First-principles data

In the lab, MoSe1.5Te0.5 (alloy, P63/mmc) shows an optical gap of 1.42 eV (1 layer, photoluminescence peak). At the HSE06@PBE level, trigonal ordered MoSe<sub>1.5</sub>Te<sub>0.5</sub> (#164) shows a calculated VBM–CBM gap of 0.73 eV.

In the lab, AlN (adamantine, P63mc) shows a band gap of 6.2 eV (300 K). At the HSEsol level, rock-salt AlN shows a calculated VBM–CBM gap of 5.87 eV.

According to PBE0@PBE, SnSi3O8 (Fmm2) has a calculated VBM–CBM gap of 6.00 eV.

According to vdW-DF-cx, monoclinic CoNi<sub>3</sub>Si<sub>4</sub> (#6) (pressurized to 12 GPa) has a calculated VBM–CBM gap of 0.00 eV.

At the HSE06@PBE level, β-K2SO4-type Ba<sub>2</sub>SiO<sub>4</sub> shows a calculated VBM–CBM gap of 6.64 eV.

According to LDA, α-CsSnBr<sub>3</sub> (+0.5% (110) biaxial strain) has a calculated VBM–CBM gap of 0.24 eV.

According to MS2, orthorhombic ordered Ta<sub>0.75</sub>Nb<sub>0.25</sub>C (#65) has a calculated VBM–CBM gap of 0.00 eV.

As measured, Mo0.5W0.5Se2 (monolayer, P63/mmc) has an optical gap of 1.65 eV (monolayer, 12 K, photoluminescence). At the TASK level, WMoSe4 (P-6m2) (+2.25% biaxial strain in the (0001) plane) shows a calculated VBM–CBM gap of 0.80 eV.

When Cd0.5Zn0.5S0.5Se0.5 (wurtzite, P63mc) is measured, the band gap is 2.43 eV (film, 300 K, optical transmission). At the PBE0+D4 level, orthorhombic CdZnSeS (#25) (-1% (001) biaxial strain) shows a calculated VBM–CBM gap of 2.54 eV.

At the PBE+D3(BJ) level, monoclinic TaWSSe<sub>3</sub> (#6) (+1.5% uniaxial strain parallel to [100]) shows a calculated VBM–CBM gap of 0.00 eV.

At the PBE level, W3MoO12 (P4) (-1.5% biaxial strain in the (001) plane, other dimensions held) shows a calculated VBM–CBM gap of 0.72 eV.

According to HSE03, Na2CdPbO4 (I-4m2) (at 3 GPa) has a calculated VBM–CBM gap of 1.46 eV.

According to LDA, Ge2BiScS5 (P3m1) (on the lattice of Ge2BiGaS5) has a calculated VBM–CBM gap of 0.65 eV.

At the WC+U level, rhombohedral NaY<sub>2</sub>FeO<sub>6</sub> (#148) (+3% uniaxial strain parallel to [0001]) shows a calculated VBM–CBM gap of 1.40 eV.

At the MS2 level, ZnCl2 (P-3m1) shows a calculated VBM–CBM gap of 4.72 eV.

According to PBEsol, trigonal Sr<sub>3</sub>ZrTi<sub>2</sub>O<sub>9</sub> (#164) (+0.75% (11-20) biaxial strain) has a calculated VBM–CBM gap of 2.11 eV.

At the PBE0@PBE level, tetragonal CaCdZn<sub>6</sub>S<sub>8</sub> (#111) shows a calculated VBM–CBM gap of 3.73 eV.

According to HSEsol, trigonal Ga<sub>2</sub>AlSbAs<sub>2</sub> (#156) (under uniaxial strain of -3% in the [11-20] direction, other dimensions fixed) (remark: doubtful: the step to a band edge, which was taken from another method's bands, may not hold here) has a calculated VBM–CBM gap of 0.00 eV.

According to HSE06@PBE, SnPtS2Se2 (P-3m1) has a calculated VBM–CBM gap of 0.77 eV.

As measured, LiBr (Fm-3m) has a band gap of 7.6 eV. According to HSE06@PBE, rock-salt LiBr (Fm-3m) has a calculated VBM–CBM gap of 6.16 eV.

At the HSE06 level, trigonal K<sub>2</sub>Al<sub>2</sub>SSe<sub>3</sub> (#156) (lattice fixed to that of Tl<sub>2</sub>Al<sub>2</sub>SSe<sub>3</sub>) shows a calculated VBM–CBM gap of 0.73 eV.

In the lab, WO3 (hexagonal, P6/mmm) shows an optical gap of 3.17 eV (nanostructure, hydrothermal nanosheet film grown with 20% ethanol, UV-Vis Tauc plot). At the r²SCAN level, hexagonal WO3 (P6/mmm) (at 1.5 GPa) shows a calculated VBM–CBM gap of 0.98 eV.

At the PBE level, orthorhombic ordered Cd<sub>0.25</sub>Zn<sub>0.75</sub> (#25) (+0.8% uniaxial strain parallel to [010]) shows a calculated VBM–CBM gap of 0.00 eV.

At the PBE0 level, hexagonal TiSiC<sub>2</sub> (#186) (lattice fixed to that of HfSiC<sub>2</sub>) shows a calculated VBM–CBM gap of 2.64 eV.

According to PBE+rVV10L, monoclinic AlTaO<sub>4</sub> (#7) has a calculated VBM–CBM gap of 3.26 eV.

According to PBE, rhombohedral PbTiO<sub>3</sub> (#160) has a calculated VBM–CBM gap of 2.40 eV.

According to HSE06@PBE, Zn3CdS2SeTe (Cm) (+1% biaxial strain in the (001) plane) has a calculated VBM–CBM gap of 1.27 eV.

According to vdW-DF, monoclinic LiV<sub>2</sub>O<sub>4</sub> (#11) has a calculated VBM–CBM gap of 0.00 eV.

At the GW (G0W0@PBE) level, trigonal ordered MgS<sub>0.5</sub>Te<sub>0.5</sub> (#156) (+2.4% (11-20) biaxial strain) shows a calculated VBM–CBM gap of 2.37 eV.

At the optB88-vdW level, a sheet of PbSe (+1.2% biaxial strain in its plane) shows a calculated VBM–CBM gap of 1.45 eV.

According to RPBE, PbZrO3 (P4mm) has a calculated VBM–CBM gap of 2.28 eV.

At the GW (G0W0@PBE) level, tetragonal YOCl (shear strain of +2.25% between the [001] and [100] directions) shows a calculated VBM–CBM gap of 6.84 eV.